Computed values

crystal, symmetry, system, functional, remark, result
trigonal SrLuGa3S7, P31c, -, r2SCAN+rVV10, -, computed bandgap 2.68 eV
Ir4Ge3Sb6Se3, R-3, -, r2SCAN+rVV10, -, computed Eg^dir 0.86 eV
ScInI6, R3, -, r²SCAN, -, modulus of rigidity 5 GPa; tensile modulus 13 GPa
Ba2AgP, Fm-3m, -, r2SCAN+rVV10, -, magnetization M 0.00 μB per atom
triclinic BaZn3(NH2)3ClF4, P1, -, HSE06, -, average volume per atom 13.4 Å3/atom
orthorhombic SrSi6N8, Imm2, "neutral V_Si, Si-rich limit", r²SCAN, -, defect formation enthalpy ΔHf 8.23 eV
tetragonal Ni6InTe2, I4mm, -, r²SCAN, -, density 8.81 g/cm³; decomposition energy (negative if stable) 38 meV per atom; E_coh 3.99 eV/atom; D(EF) 0.53 per eV per atom
orthorhombic Ti4CuAu3 (121), Pmm2, -, r²SCAN, -, surface energy per unit area 1.65 J/m^2
orthorhombic ZrRu3Al2 (311), Cmmm, -, r²SCAN, "on (311), next to Al, Ru and Zr", "r2SCAN N2(g) dissociative chemisorption barrier 0.33 eV; ΔE‡_diss(N2*, r²SCAN) 1.61 eV; r2SCAN transition-state energy for N2 dissociation 0.33 eV; DFT-r2SCAN energy of side-by-side N2 dissociation products -0.67 eV"
orthorhombic La3InO6, Cmc21, neutral V_O, r²SCAN, -, M_tot(with vacancy) − M_tot(pristine) 0.00 μB
rhombohedral CoAlTe3 (11-20), R3m, treated as non-magnetic, r2SCAN+rVV10, -, ionization potential 4.82 eV
cubic La3GeC, Pm-3m, -, r2SCAN+rVV10, -, formation energy from the elements -0.48 eV/atom
CaBiMgO2(AsO4), Pnma, -, "a hybrid's calculation of manganese's light (HSE06 ΔSCF on r2SCAN+U's structure, scaled to measurement)", -, photon energy of Mn(II) emission 1.6 eV
tetragonal K2Ir8BeAl5Ge2, I4/mmm, -, r²SCAN, -, density 10.19 g/cm³; decomposition energy (negative if stable) 70 meV per atom; E_coh 5.62 eV/atom; D(EF) 0.40 per eV per atom
monoclinic RhBi2, P21/c, -, r²SCAN, -, bulk modulus B 92 GPa
mitrofanovite Pt3Te4 (0001), R-3m, -, the study of adsorption in BEEF-vdW (on RPBE's structures), -, Bayesian error estimate for the OH adsorption energy (BEEF-vdW) 0.43 eV; Bayesian error estimate for the OOH adsorption energy (BEEF-vdW) 0.48 eV; BEEF-vdW ensemble standard deviation of E_ads(OH) − E_ads(OOH) 0.19 eV
rhombohedral AgCuReCl6, R3, -, HSE06, -, computed Eg^dir 2.46 eV; computed band gap including spin-orbit coupling 2.24 eV
monoclinic Ca3GdPd11AuO16, Cm, -, r²SCAN, the magnetic order is undecided, highest magnetic moment on any atom 6.90 μB; saturation magnetic polarisation Js 0.21 T; magnetic energy difference ΔE = E_other − EFM (lowest-energy other order) -4 meV per magnetic atom
CuAl4Ge4P7, F-43m, -, r2SCAN+rVV10, -, average volume per atom 20.5 Å3/atom
PdPtInPb, Cmcm, (010) surface, r²SCAN, -, electron work function 3.90 eV
hexagonal Pr5Si4 (21-31), P6/mmm, -, r²SCAN, -, electron work function 3.21 eV
orthorhombic ordered Ga1.5Al0.5O3, Pna21, -, r2SCAN+rVV10, -, density 5.65 g/cm³; decomposition energy (negative if stable) 13 meV per atom; E_coh 5.43 eV/atom
trigonal LiAsTeO6, P-31c, -, r²SCAN, -, optical dielectric constant calculated with r2SCAN 3.41
cubic Cs2NaLaH6, Fm-3m, -, HSE06, -, magnetization M 0.00 μB per atom